Simulation summary

With MACE-MPA-0 (machine-learned potential), we obtain for orthorhombic Al4NiRhRu2 (space group Pmm2) a B_0 of 190 GPa.

With DFT-PBEsol, we obtain for trigonal HgLaO6I (space group P312) an elastic Debye temperature θ_D of 300.8 K.

With DFT-PBEsol, we obtain for MnCo2Pd (space group P4mm) (at 9 GPa) a mean density of states in a window of roughly ±0.2 eV centred on E_F of 0.964 states/eV per atom, an average Fermi velocity of 2.603 10⁵ m/s, a DOS spin polarization near E_F of -6.67 % and a largest atomic spin magnetic moment of 3.250 μB.

With N12, we obtain for trigonal B2NP (space group P3m1) a B_0 of 224 GPa.

With DFT-PBEsol, we obtain for orthorhombic AlGa2N3 (space group C222_1) a formation enthalpy of -0.87 eV atom⁻¹.

Calculations on rhombohedral elemental silver (space group R-3m) with DFT-PBEsol yield a volumetric mass density of 10.74 g/cm3, a mean nearest-neighbour (NN) spacing of 2.865 Å, an a of 2.869 Å, a c of 21.05 Å and an avg. NN distance at the Ag site (12 neighbors) of 2.868 Å. In experiments on Ag (Fm-3m), the density is 10524 kg/m³ (293 K, purest).

With DFT (LDA), we obtain for Sc3CuO6 (space group P-1) (-1.5% biaxial strain in the (010) plane) an E(ε) − E(0) of 5.485 meV per atom and an average in-plane stress (tensile positive) of -5.724 GPa.

Calculations on cubic CuPtScMg (space group F-43m) with DFT-PBEsol yield a B_0 of 116 GPa.

With DFT-HSE06, we obtain for tetragonal Ni5SiAs (space group P4/mmm) (remark: doubtful: it includes the strain energy of another functional's geometry) a formation enthalpy of -0.37 eV atom⁻¹.

With DFT-HSE06, we obtain for cubic PbNi3 (space group Pm-3m) a calculated band gap E_g of 0.00 eV.

With PET-MAD-S 1.6 (machine-learned potential), we obtain for cristobalite-type boron arsenate (+1.2% biaxial strain in the (110) plane) an E(ε) − E(0) of 1.399 meV per atom and an average in-plane stress (tensile positive) of 1.599 GPa.

Calculations on PtNi2Al3 (space group P4/mmm) with DFT (LDA) (remark: without LO-TO splitting) yield a maximum zone-center phonon frequency (no LO-TO splitting) of 369 cm^-1.

With DFT-r2SCAN, we obtain for monoclinic Au5Rh3Ti4 (space group C2/m) a V/N of 15.8 Å³/atom.

With DFT-r2SCAN, we obtain for Ga5AlP6 (space group C222) a volumetric mass density of 3.825 g/cm3, a mean nearest-neighbour (NN) spacing of 2.362 Å, an a of 5.457 Å, a b of 16.37 Å, a c of 5.457 Å and an avg. NN distance at the P site (4 neighbors) of 2.363 Å.

Calculations on MnP2 (space group P6/mmm) with DFT-r2SCAN (remark: not the ground state) yield a V/N of 14.9 Å³/atom.

With DFT-PBEsol, we obtain for Ruddlesden-Popper strontium orthotitanate (space group I4/mmm) (+2.4% shear strain between [110] and [001]) (remark: without LO-TO splitting) a maximum zone-center phonon frequency (no LO-TO splitting) of 558 cm^-1. As measured, unstrained Sr2TiO4 (I4/mmm) has a highest zone-centre phonon of 578 cm⁻¹ (powder, Raman).

With DFT-r2SCAN, we obtain for tetragonal Tl2BaTe4 (space group P4/nbm) a V/N of 39.3 Å³/atom.

Calculations on CsInTe2 (space group I-4m2) with DFT-r2SCAN yield an electron band mass of 0.18 m₀.

Calculations on trigonal YCdCsF6 (space group P312) (on the lattice of RbCdYF6) with DFT-PBEsol yield a lowest zone-center optical phonon frequency (negative if imaginary) of 40.80 cm^-1, a one-third of the trace of the high-frequency dielectric tensor of 2.178, an orientationally averaged refractive index in the long-wavelength limit of 1.476 and a Δn (n_e − n_o) of -0.053.

With vdW-DF, we obtain for Ba2AgAuO4 (space group C2/m) (on the lattice of Sr2AgAuO4) a calculated smallest direct gap of 1.152 eV.

Calculations on Sr6ZrO8 (space group Fm-3m) with DFT-r2SCAN yield an ε_s of 13.7.

Calculations on trigonal Ag2SrSe2 (space group P-3m1) with SCAN yield a hole effective mass (harmonic mean over directions) of 0.296 m₀.

Calculations on ZrAuIn (space group P63mc) with DFT-PBEsol yield a calculated band gap E_g of 0.00 eV.

Calculations on orthorhombic silver dicyanamide (space group Pnma) (-1% biaxial strain in the (001) plane) with DFT-PBEsol (remark: without LO-TO splitting) yield a maximum zone-center phonon frequency (no LO-TO splitting) of 2337 cm^-1.